compound, space group, case, observed, theory, remark, result
orthorhombic Ti6Nb3FeRu2, Cmmm, under uniaxial strain of -3% in the [100] direction, -, HISS, -, computed band gap 0.00 eV
monoclinic Cu2HgTiSeTe3, Cm, -, -, PBEsol, -, energy of formation -0.26 eV/atom
hexagonal Pb4Nb2O9, P63/m, -, -, PBEsol, -, volume 15.9 Å³/atom
tetragonal WNi2Si2, I4/mmm, -, -, WC, -, computed band gap 0.00 eV
hexagonal NaFeH3, P63/mmc, parallel spins, -, HSE06, doubtful: the result may have an error that comes from the set-up or the analysis, largest spin moment on one atom 2.061 μB
monoclinic Nb4CoNi3Si4, Pm, -, -, optB88-vdW, -, density of states within about 0.4 eV of the Fermi level 0.613 states/eV per atom
trigonal V2Pt3S4Se6, P3m1, "(0001) biaxial strain, ε = +0.75%", -, r2SCAN+D3(BJ), -, strain normal to the (0001) plane -1.371 %
tetragonal MgMoO4, P4/nbm, -, "MgMoO4 (C2/m): volume = 13.23 Å³/atom (293 K, diffraction)", r2SCAN, -, volume 10.7 Å³/atom
FeMoO4Cl, P4/nmm, -, -, LDA, -, net moment 0.00 μB/atom
cubic Ca6Ga2O, Fm-3m, -, -, PBEsol, -, volume 25.0 Å³/atom
hexagonal ScNi3Ga2, P63/mmc, -, -, PET-OMat-S (machine-learned potential), -, volume 13.7 Å³/atom
rhombohedral V3Cr3Sb2, R32, P = 5 GPa, -, r2SCAN, -, change in volume -2.277 %
tetragonal SnS3, P4/nmm, -, -, r2SCAN-L, doubtful, density of states within about 0.2 eV of the Fermi level 0.304 states/eV per atom
tetragonal Fe6GaAl, P4/mmm, -, -, HSE06, doubtful: it relaxed to a cell whose proportions differ from the given one's by over 8%, volume 12.9 Å³/atom
rhombohedral Pt3CuGe6, R-3m, in the unit cell of Pt3CuSi6, -, PBEsol, -, density of states within about 0.2 eV of the Fermi level 0.286 states/eV per atom
orthorhombic Ca3SiO, Imma, -, "band gap = 0.87 eV (powder, diffuse reflectance)", HSEsol, -, computed band gap 0.55 eV
tetragonal GdAgOSe, P4/nmm, -, -, r2SCAN, -, mean electron mass 0.24 m_e
monoclinic CCl3F3Si, C2/m, -, -, HSE06+D3(BJ), doubtful, mean electron mass 2.07 m_e
orthorhombic Nb4Au, Fmmm, under uniaxial strain of +1.2% in the [001] direction, -, PET-OMAD-S (machine-learned potential), -, "energy relative to the unstrained cell 0.863 meV/atom; uniaxial stress, positive in tension 1.333 GPa"
hexagonal Ti2PSb, P63/mmc, -, -, r2SCAN, -, volume 18.0 Å³/atom
tetragonal BeFeSi, I4mm, -, -, HLE17, doubtful: the gap is so narrow that the bands may be inverted, mean electron mass 1.69 m_e
Y8Te3, C2/m, +2% biaxial strain in the (100) plane, -, PBEsol, -, volume 29.4 Å³/atom
Sc6ZnTe2, P-62m, -, -, r2SCAN, -, lattice constant a 7.775 Å; lattice constant c 3.846 Å; density 4.868 g/cm³; mean distance to the nearest neighbour 2.892 Å
tetragonal AgCd2AlTe4, I-42m, -, -, HSE06, -, computed smallest direct gap 1.760 eV; hole mass (harmonic mean over directions) 0.350 m_e